Computed values

## In$_2$GaAlSb$_2$P$_2$ [P1, no. 1]
PET-OMat-S+D3(BJ) (machine-learned potential) results
average volume per atom: 26.8 Å³ per atom

## marcasite-type FeSe$_2$, at a pressure of 2 GPa
TM results
average volume per atom: 15.9 Å³ per atom
experimental value: FeSe2 (Pnnm) at ambient pressure: volume 16.61 Å³/atom (diffraction)